Computed values

DFT-PBEsol run on ScAgSn2Se4 in P1, No. 1 finished: cell volume per atom = 23.7 Å³ per atom
DFT-PBEsol run on Ta3Si5Ge in C2 finished: theoretical bandgap energy = 0.00 eV
DFT-r2SCAN run on RbTlZn2Sb2 in P-3m1, No. 164 finished: cell volume per atom = 31.4 Å³ per atom
PBEsol+DMFT run on Nb2PdSe4 in C2/m, No. 12 finished: max. long-lived d moment (PM state) = 0.145 μB, largest unscreened (instantaneous) d-shell local moment = 1.692 μB, QP mass enhancement = 1.124
PET-OMAD-S (machine-learned potential) run on TiNb3S6Se2 in R-3m, No. 166 finished: lowest zone-center optical phonon frequency (negative if imaginary) = 92.68 cm^-1
DFT-r2SCAN run on In2Al2SeS3 in C2/m, No. 12, C2/m order with 40% unlike pairs finished: formation enthalpy = -0.92 eV atom⁻¹
DFT-PBEsol run on Co7Sn in Fm-3m, No. 225, +2.4% uniaxial strain along [110], other dimensions held finished: theoretical bandgap energy = 0.00 eV
SG4 run on Cu2CdSiSe2Te2 in Fmm2, No. 42 finished: Hill shear modulus = 22.03 GPa, Young's modulus E in the Hill approximation = 59.05 GPa, Poisson's ratio from the Hill-averaged bulk and shear moduli = 0.341, longitudinal wave velocity of the polycrystalline aggregate = 3.973 km s⁻¹, polycrystalline shear wave velocity = 1.954 km s⁻¹
DFT-HSE06 run on YLu2TaO7 in Cmcm, +1.5% biaxial strain in the (001) plane finished: a = 7.464 Å, cell length b = 10.53 Å, lattice parameter c = 7.342 Å, mass per unit volume = 8.422 g/cm^3, average nearest-neighbor distance = 2.087 Å, shortest Y nearest-neighbour distance = 2.296 Å
DFT-PBEsol run on Nb2W3TiC6 in P4mm, No. 99 finished: DOS within ~0.4 eV of E_F = 0.408 states/eV per atom
r²SCAN+D3(BJ) run on Ga2SeS in R3m, +2% biaxial strain in the (0001) plane, other dimensions held finished: lowest zone-center optical phonon frequency (negative if imaginary) = 61.80 cm^-1
DFT-HSE06 run on MnFe2Si3 in Cmmm, No. 65 finished: DOS within ~0.2 eV of E_F = 0.238 states/eV per atom, spin polarization near the Fermi level = 13.37 %, largest single-site spin moment (m_max) = 2.862 μB
mBEEF run on Nb5Se4 in I4/m, No. 87 finished: DOS within ~0.2 eV of E_F = 0.514 states/eV per atom
optPBE-vdW run on Ti2WMoCo8 in P3m1, No. 156, +5.4% shear strain between [0001] and [1-100] finished: magnetization M = 0.48 Bohr magnetons per atom
PET-MAD-S 1.6 (machine-learned potential) run on Ag6Cu in C2/m finished: incompressibility = 91 GPa
PET-OMat-S+D3(BJ) (machine-learned potential) run on AlInTe3 in R3m, No. 160 finished: incompressibility = 32 GPa
LAK run on TiNi2Si6 in P-3m1, No. 164 finished: DOS within ~0.2 eV of E_F = 0.339 states/eV per atom
PET-OMat-S (machine-learned potential) run on Ga5AlSb4As2 in Cm (remark: without LO-TO splitting) finished: top zone-centre optical mode = 332 cm^-1
MACE-MPA-0 (machine-learned potential) run on MgCdGe2O4 in Pmm2 finished: formation enthalpy = -1.45 eV atom⁻¹
HSE06+D3(BJ) run on Ga3Se2S in P3m1, No. 156 finished: theoretical smallest direct gap = 1.932 eV, direction-averaged hole mass m_h (harmonic mean) = 0.329 m0
DFT-r2SCAN run on Cu8GaGe2 in Immm finished: mass per unit volume = 8.484 g/cm^3, average nearest-neighbor distance = 2.471 Å, a = 3.896 Å, cell length b = 6.301 Å, lattice parameter c = 11.53 Å, average distance from the Cu site to its first coordination shell = 2.628 Å
WC run on La3Cu in Imm2 (remark: doubtful: it includes the strain energy of another functional's geometry) finished: total energy with respect to the Cmcm structure = 57.95 meV/atom
DFT-PBEsol run on ZrGa2-type TiAl2 finished: cell volume per atom = 15.6 Å³ per atom [experimental value: volume 16.09 Å³/atom (diffraction)]
LDA+SOC run on BaFePtP2 in F222 finished: theoretical bandgap energy = 0.00 eV
SCAN+rVV10 run on MoPtSe3Te in Cm, No. 8 finished: cell volume per atom = 22.5 Å³ per atom
r²SCAN+rVV10 run on Sn3WTe2S2Se4 in Pm, No. 6 finished: formation enthalpy = -0.27 eV atom⁻¹
DFT-PBEsol run on CuSeO3 in P21/m finished: cell volume per atom = 11.2 Å³ per atom [experimental value: CuSeO3 (P-1): volume 13.20 Å³/atom (diffraction)]
SCAN run on GaBN2 in P3m1, No. 156 finished: direction-averaged hole mass m_h (harmonic mean) = 0.664 m0
DFT-HSE06 run on InAlB2P4 in P3m1, No. 156 finished: theoretical bandgap energy = 0.46 eV
TPSS run on IrPtGe2Si2 in R-3m finished: DOS within ~0.2 eV of E_F = 0.211 states/eV per atom
PET-OMat-S (machine-learned potential) run on IrSn in P21/c, No. 14 finished: cell volume per atom = 18.1 Å³ per atom [experimental value: IrSn (P63/mmc): volume 19.05 Å³/atom (diffraction)]
DFT (LDA) run on Pb3S2Se in P63/mmc finished: direction-averaged hole mass m_h (harmonic mean) = 0.258 m0